Computed values

Calculations on Ca<sub>3</sub>SnTe<sub>2</sub>Br<sub>4</sub> (R3m) with HSE06+D3 yield an average volume per atom of 31 Å³/atom.

Calculations on Ag2Ba3Dy2O5Se2 (P42/mnm) (temperature: 300) with Boltzmann equation in PET-OMat, on a structure that the potential relaxed and DFT didn't yield an average phonon linewidth-to-frequency ratio at 300 K from the Boltzmann transport equation with a machine-learned interatomic potential of 14.80 %.

Calculations on YTaB<sub>4</sub> (Pbam) with r²SCAN yield a density of 7.92 g cm⁻³, an energy relative to the most stable decomposition products of 97 meV atom⁻¹, a cohesive energy per atom of 6.83 eV per atom and a DOS(E<sub>F</sub>) of 0.13 per eV per atom.

Calculations on CrSnRuO<sub>6</sub> (P4<sub>2</sub>nm) with r2SCAN+U yield a magnetic moment of 0.0 μB per atom.

Calculations on Mg<sub>2</sub>MnF<sub>6</sub> (P-31m) (temperature: 300, mass of: Mn, mass: 24.3) with Boltzmann equation in r2SCAN+U, with Mn's mass set to 24.3 (remark: without scattering by spins) yield an orientation-averaged phonon thermal conductivity at 300 K from the Boltzmann transport equation using r²SCAN+U and a modified mass for one element of 9.73 W m-1 K-1, a maximum directional κ<sub>lat</sub> at T = 300 K from the phonon BTE with r²SCAN+U force constants and an artificial mass for one element of 11.06 W m-1 K-1, a lowest directional κ<sub>L</sub> at 300 K (r2SCAN+U, phonon BTE, one element's mass altered) of 7.07 W m-1 K-1, a max/min anisotropy of κ<sub>lat</sub> at 300 K from the r2SCAN+U phonon BTE with mass substitution on one element of 1.56, an average isotopically pure lattice thermal conductivity at 300 K (BTE, r2SCAN+U, atomic mass of one element modified) of 9.78 W m-1 K-1 and an a-axis lattice thermal conductivity at 300 K (BTE, r2SCAN+U, atomic mass of one element modified) of 11.06 W m-1 K-1.

Calculations on Ba4In2Te2Se5 (P4/mbm) with r2SCAN+rVV10 yield a density of 5.65 g cm⁻³, an energy relative to the most stable decomposition products of -13 meV atom⁻¹ and a cohesive energy per atom of 4.24 eV per atom.

Calculations on SrSnTe<sub>2</sub> (C2/m) with r²SCAN yield an average volume per atom of 35 Å³/atom.

Calculations on a (130)-oriented GaSe<sub>2</sub> surface (Pnnm) with r2SCAN+rVV10 yield a surface energy per unit area of 0.3 J/m2.

With strained cells' levels (r2SCAN, without spin-orbit coupling), we obtain for ZnSnO<sub>2</sub> (C2/m) a deformation potential constant for holes of 3.2 eV.

With r²SCAN, we obtain for ScIr3B (Pm-3m) an average volume per atom of 14 Å³/atom. Experimentally, ScIr3B (Pm-3m) has a volume of 12.79 Å³/atom (diffraction).

Calculations on GaZr<sub>2</sub>TaO<sub>8</sub> (P-1) with r²SCAN yield an average volume per atom of 11 Å³/atom.

With r2SCAN+rVV10, we obtain for K<sub>6</sub>NiC<sub>8</sub> (I4/mmm) a formation energy from the elements of 0.3 eV per atom.

Calculations on PtCrNbO6 (P312) with r²SCAN yield a magnetic moment of 0.0 μB per atom.

Calculations on FeSeS (P21/c) with r²SCAN yield an ε<sub>∞</sub> (r2SCAN) of 16.99.

Calculations on alpha-GeS with HSE06 with spin-orbit coupling where it matters, at 300 K yield a conduction-band DOS effective mass from HSE06 of 0.35 m₀.

With r2SCAN+rVV10, we obtain for a (01-15)-oriented NbTeI surface (R3m) (remark: may be polar) a surface energy per unit area of 0.4 J/m2.